Calculated properties

compound	space group	case	method	result	measured
hexagonal Rh3Ir	P6_3/mmc, No. 194	-	DFT-PBEsol	lattice constant a 5.389 Å; lattice constant c 4.352 Å; density 15.20 g/cm³; mean distance to the nearest neighbour 2.674 Å; mean distance from Ir to its 12 nearest neighbours 2.684 Å	-
bismuth-I	-	-	DFT-PBEsol	lattice constant a 4.528 Å; lattice constant c 11.63 Å; density 10.08 g/cm³; mean distance to the nearest neighbour 3.080 Å; mean distance from Bi to its 6 nearest neighbours 3.264 Å	a = 4.55 Å (hexagonal axes), density 9.8 g/cm³ (A7, 293 K)
CsTlPdSe2	Imm2	-	DFT-HSE06	lattice constant a 3.813 Å; lattice constant b 8.207 Å; lattice constant c 10.03 Å; density 6.363 g/cm³; mean distance to the nearest neighbour 2.834 Å; mean distance from Pd to its 4 nearest neighbours 2.495 Å	-
cubic Zr3In	Pm-3n, No. 223	-	DFT-r2SCAN	lattice constant a 5.646 Å; density 7.169 g/cm³; mean distance to the nearest neighbour 2.906 Å; mean distance from In to its 12 nearest neighbours 3.156 Å	-
monoclinic SrLiBiTe3	P2_1/m, No. 11	-	DFT-HSE06	lattice constant a 9.298 Å; lattice constant b 4.477 Å; lattice constant c 9.745 Å; density 5.779 g/cm³; mean distance to the nearest neighbour 2.978 Å; β of the conventional cell 103.5 °	-
rhombohedral LaNiCu2	R3m, No. 160	-	DFT-r2SCAN	lattice constant a 4.154 Å; lattice constant c 14.40 Å; density 7.515 g/cm³; mean distance to the nearest neighbour 2.535 Å; mean distance from Ni to its 10 nearest neighbours 2.707 Å	-
tetragonal BaAu3Ga	I4mm, No. 107	-	DFT-PBEsol	lattice constant a 4.763 Å; lattice constant c 10.15 Å; density 11.50 g/cm³; mean distance to the nearest neighbour 2.730 Å; mean distance from Ba to its 18 nearest neighbours 3.572 Å	-
CsLuTe2	R-3m	-	DFT-HSE06	lattice constant a 4.478 Å; lattice constant c 26.60 Å; density 6.071 g/cm³; mean distance to the nearest neighbour 3.252 Å; mean distance from Lu to its 6 nearest neighbours 3.071 Å	-
CaTlSCl	-	2D slab, two layers, parallel, Tl over Ca	r²SCAN+rVV10	lattice constant a 4.039 Å; mean distance to the nearest neighbour 2.805 Å; height between the outermost atoms 12.78 Å; spacing of the two layers' centres 7.980 Å	-
nickel(II) telluride (NiTe)	-	2D slab, two layers, parallel, Te over a deeper Te	r²SCAN+D3(BJ)	lattice constant a 3.780 Å; mean distance to the nearest neighbour 2.469 Å; height between the outermost atoms 10.27 Å; spacing of the two layers' centres 6.706 Å	-
Cu3Au-type Pt3Sn	-	-	DFT-r2SCAN	lattice constant a 4.030 Å; density 17.86 g/cm³; mean distance to the nearest neighbour 2.850 Å; mean distance from Sn to its 12 nearest neighbours 2.850 Å	a = 3.993 Å (ordered Cu3Au type)
tetragonal TiNi2Si2	I4/mmm, No. 139	-	DFT-r2SCAN	lattice constant a 3.596 Å; lattice constant c 9.861 Å; density 5.768 g/cm³; mean distance to the nearest neighbour 2.348 Å; mean distance from Si to its 5 nearest neighbours 2.243 Å	-
monoclinic HgZnS2	Cm, No. 8	-	DFT-HSE06	lattice constant a 13.27 Å; lattice constant b 3.987 Å; lattice constant c 6.983 Å; density 6.017 g/cm³; mean distance to the nearest neighbour 2.404 Å; β of the conventional cell 99.58 °	-
ZrPtSi2	Cmcm	-	DFT-r2SCAN	lattice constant a 3.761 Å; lattice constant b 17.84 Å; lattice constant c 3.916 Å; density 8.656 g/cm³; mean distance to the nearest neighbour 2.479 Å; mean distance from Zr to its 10 nearest neighbours 2.944 Å	-
rhombohedral VCo2Si3	R3m, No. 160	-	DFT-r2SCAN	lattice constant a 3.743 Å; lattice constant c 19.07 Å; density 5.449 g/cm³; mean distance to the nearest neighbour 2.307 Å; mean distance from Co to its 8 nearest neighbours 2.323 Å	-
cubic yttrium dialuminide (YAl2)	Fd-3m, No. 227	-	DFT-PBEsol	lattice constant a 7.808 Å; density 3.986 g/cm³; mean distance to the nearest neighbour 2.920 Å; mean distance from Y to its 16 nearest neighbours 3.273 Å	a = 7.853 Å (C15), density 3.933 g/cm³ (X-ray density)
α-SnS	Pnma	-	r²SCAN+rVV10	lattice constant a 11.19 Å; lattice constant b 3.958 Å; lattice constant c 4.439 Å; density 5.095 g/cm³; mean distance to the nearest neighbour 2.637 Å; mean distance from Sn to its 3 nearest neighbours 2.643 Å	a = 11.201, b = 3.988, c = 4.332 Å (powder XRD, on the paper's own axes), density 5.08 g/cm³ (288 to 298 K)
ThSi2-type YSi2	I41/amd	-	DFT-r2SCAN	lattice constant a 3.977 Å; lattice constant c 14.55 Å; density 4.186 g/cm³; mean distance to the nearest neighbour 2.582 Å; mean distance from Si to its 3 nearest neighbours 2.362 Å	a = 4.04, c = 13.42 Å (alpha-ThSi2 type), density 4.39 g/cm³ (tetragonal, theoretical density)
tetragonal HfTaMn2	P4/mmm, No. 123	-	DFT-r2SCAN	lattice constant a 3.089 Å; lattice constant c 6.203 Å; density 13.16 g/cm³; mean distance to the nearest neighbour 2.660 Å; mean distance from Ta to its 8 nearest neighbours 2.640 Å	-
LaTaO4	Cmc21	-	DFT-r2SCAN	lattice constant a 3.956 Å; lattice constant b 14.73 Å; lattice constant c 5.646 Å; density 7.750 g/cm³; mean distance to the nearest neighbour 2.024 Å; mean distance from Ta to its 6 nearest neighbours 1.990 Å	a = 3.946, b = 14.706, c = 5.664 Å (diffraction, on the paper's own axes)
Os4Al	I4/m	-	DFT-r2SCAN	lattice constant a 6.065 Å; lattice constant c 3.830 Å; density 18.57 g/cm³; mean distance to the nearest neighbour 2.674 Å; mean distance from Al to its 12 nearest neighbours 2.718 Å	-
PbZnSe2	-	2D slab, two layers, turned 180°, Se over a hollow	rev-vdW-DF2	lattice constant a 4.047 Å; mean distance to the nearest neighbour 2.585 Å; height between the outermost atoms 12.63 Å; spacing of the two layers' centres 7.713 Å	-
Nb2Cr3Co	R-3m	-	DFT-PBEsol	lattice constant a 4.722 Å; lattice constant c 12.25 Å; density 8.438 g/cm³; mean distance to the nearest neighbour 2.515 Å; mean distance from Nb to its 16 nearest neighbours 2.855 Å	-
tetragonal SrMg2Sn2	I4/mmm, No. 139	-	DFT-r2SCAN	lattice constant a 4.763 Å; lattice constant c 12.38 Å; density 4.418 g/cm³; mean distance to the nearest neighbour 3.046 Å; mean distance from Sn to its 5 nearest neighbours 2.896 Å	-